{"compound": "Cd2Al3GaS8", "space_group": "C2", "method": "DFT-PBEsol", "remark": "doubtful", "hole mass (harmonic mean over directions) [m_e]": 0.664}
{"compound": "Ge5STe4", "space_group": "Cm", "system": "+1.2% biaxial strain in the (001) plane", "method": "HSE06@PBE", "calculated smallest direct gap [eV]": 0.992}
{"compound": "NaO₄RbSe", "space_group": "P3̄m1, trigonal", "method": "DFT-PBEsol", "calculated band gap [eV]": 3.6}
{"compound": "CHf₂N", "space_group": "Fd3̄m, cubic", "method": "LAK", "remark": "doubtful: it includes the strain energy of another functional's geometry", "energy relative to the R-3m order [meV/atom]": 0.541}
{"compound": "C₂HfSi", "space_group": "R3m, rhombohedral", "method": "DFT-PBEsol", "remark": "doubtful", "hole mass (harmonic mean over directions) [m_e]": 1.252}
{"compound": "N₂SSn₂", "space_group": "Immm, orthorhombic", "method": "SevenNet-l3i5 (machine-learned potential)", "volume [Å³ per atom]": 18}
{"compound": "GeSc2TiO6", "space_group": "R3", "system": "+2% biaxial strain in the (0001) plane", "method": "DFT (LDA)", "calculated smallest direct gap [eV]": 1.796}
{"compound": "AlNi₂PTi₂", "space_group": "R3m, rhombohedral", "method": "DFT-PBE", "density [g/cm³]": 5.104, "mean distance to the nearest neighbour [Å]": 2.392, "lattice constant a [Å]": 3.958, "lattice constant c [Å]": 19.50, "mean distance from the Ni site to its 8 nearest neighbours [Å]": 2.429}
{"compound": "CGeSiSn", "space_group": "R3m, rhombohedral", "system": "biaxially strained by -1% in the (0001) plane", "method": "PET-OMat-S (machine-learned potential)", "energy relative to the unstrained cell [meV/atom]": 2.496, "mean in-plane stress, positive in tension [GPa]": -2.132}
{"compound": "Al₂As₅Ga₅P₂", "space_group": "R3m, rhombohedral", "method": "DFT (LDA)", "formation energy [eV per atom]": -0.4}
{"compound": "CoGe₂HfSi₂", "space_group": "R3m, rhombohedral", "system": "-3% biaxial (112̄0) strain at constant perpendicular cell length", "method": "DFT-PBE", "remark": "doubtful", "energy relative to the unstrained cell [meV/atom]": 31.22}
{"compound": "HfO₈Zr₃", "space_group": "P4̄m2, tetragonal", "system": "-3% uniaxial strain parallel to [001]", "method": "DFT (r2SCAN)", "calculated smallest direct gap [eV]": 4.441}
{"compound": "CaGaPt", "space_group": "Pnma, orthorhombic", "method": "DFT-PBEsol", "density of states within about 0.4 eV of the Fermi level [states/eV per atom]": 0.530}
{"compound": "TiTe2", "system": "sheet", "method": "MS2", "ionization energy [eV]": 5.3}
{"compound": "Ta2W2GeSi7", "space_group": "Imm2", "method": "DFT-PBEsol", "density of states within about 0.4 eV of the Fermi level [states/eV per atom]": 0.258}
{"compound": "Al₃AsP₂", "space_group": "P3̄m1, trigonal", "system": "biaxially strained by +3% in the (0001) plane", "method": "rSCAN", "calculated band gap [eV]": 0.0}
{"compound": "BaHfO₆SrTi", "space_group": "Pmm2, orthorhombic", "method": "DFT-PBE", "remark": "without LO-TO splitting", "highest zone-center phonon [cm⁻¹]": 762}
{"compound": "KAuH2O2", "space_group": "Pm", "method": "DFT-PBE", "calculated band gap [eV]": 0.0}
{"compound": "zinc tungstate", "system": "two-dimensional structure, biaxially strained in plane by -1%", "method": "hybrid DFT (HSE06)", "calculated band gap [eV]": 5.1}
{"compound": "CdErYZn", "space_group": "F4̄3m, cubic", "method": "DFT-PBEsol", "volume [Å³ per atom]": 24}
{"compound": "Al₃GaN₄", "space_group": "Cc, monoclinic", "method": "DFT (r2SCAN)", "volume [Å³ per atom]": 11}
{"compound": "ThCr2Si2-type As₂BaRh₂", "system": "-1% uniaxial strain parallel to [100]", "method": "PET-MAD-S 1.6 (machine-learned potential)", "energy relative to the unstrained cell [meV/atom]": 0.848, "uniaxial stress, positive in tension [GPa]": -1.207}
{"compound": "2H-tungsten diselenide", "system": "biaxially strained by +2% in the (0001) plane", "method": "r2SCAN+rVV10", "volume [Å³ per atom]": 21, "experiment": "unstrained WSe2 (P63/mmc): volume 20.15 Å³/atom (diffraction)"}
{"compound": "MoN₂Ti", "space_group": "P3̄m1, trigonal", "method": "DFT-PBEsol", "remark": "without LO-TO splitting", "highest zone-center phonon [cm⁻¹]": 623}